crystal	space group	system	measured	functional	remark	result
SnGe₄	Cm, #8	substitutional Sb on the Sn site (site 2 of 2), site fraction 1/6	-	PBEsol	-	electronic DOS in a window of about ±0.4 eV centered on the Fermi energy 0.141 states/eV per atom
TaSiAs	P4/nmm, #129	neutral Si vacancy, 24-atom supercell	-	PBEsol	-	avg. 1NN radial relaxation around the defect (+ outward, − inward) -0.028 angstrom; largest displacement magnitude among host-lattice atoms 0.094 angstrom
Ga₄Se₃S	P3m1, #156	neutral S vacancy, 32-atom supercell	-	PBE+D3(BJ)	-	avg. 1NN radial relaxation around the defect (+ outward, − inward) -0.152 angstrom; largest displacement magnitude among host-lattice atoms 0.152 angstrom
Hf₂SnGeO₈	Pm, #6	-	-	PBEsol	doubtful: the cell and its end members may not have kept one structure	mixing enthalpy with respect to P21/m HfSnO₄ and P21/m HfGeO₄ 32.76 meV per atom
Mo₃WSe₆Te₂	-	sheet	-	r2SCAN	doubtful	CBM depth below vacuum 3.71 eV
HfTiW₄	F4̄3m, #216	neutral antisite Hf on the W sublattice, 24-atom supercell	-	AM05	-	electronic DOS in a window of about ±0.4 eV centered on the Fermi energy 0.557 states/eV per atom
zinc-blende ZnO	-	neutral O self-interstitial, 32-atom supercell	undoped ZnO (zinc blende, F-43m): band gap = 3.27 eV	mBJ	-	calculated largest gap near EF 2.652 eV; calculated E_gap (HOMO-LUMO) 2.652 eV
GeSiN₂O	P2₁, #4	(100) slab, slab thickness = 9.7 Å	-	RPBE	-	valence band maximum below the vacuum level 6.63 eV
Re₃N	P6̄m2, #187	(112̄0) slab, slab thickness = 8.4 Å	-	LDA	doubtful: it includes the strain energy of another functional's geometry	E_surf 4.19 J/m²
α-NaH2N	Fddd	-	formation enthalpy = -0.3078 eV/atom (298 K)	PET-OMAD-S (machine-learned potential)	-	heat of formation -0.41 eV per atom
Co₆Pd	C2/m, #12	(100) slab, slab thickness = 11.8 Å	-	MEAM (force field)	-	E_surf 2.33 J/m²
Ge3Si	P63mc	(10-10) surface, 7.0 Å film, hydrogen-capped	-	HSE06@PBE	-	CBM depth below vacuum 3.28 eV
W₂S₃Te	Pmn2₁, #31	sheet, 1 layer thick	-	HSE06@PBE	doubtful	valence band maximum below the vacuum level 5.02 eV
AgCrS₂	R3m, #160	(112̄0) slab, slab thickness = 7.1 Å	-	LDA	-	work function 5.07 eV
ZrN	P6₃/mmc, #194	(101̄0) slab, slab thickness = 8.2 Å	-	PBE	-	electronic DOS in a window of about ±0.2 eV centered on the Fermi energy 0.381 states/eV per atom
rock-salt ScN	Fm-3m	-	volume = 11.46 Å³/atom (diffraction)	PET-OMAD-S (machine-learned potential)	-	volume 11.1 Å^3/atom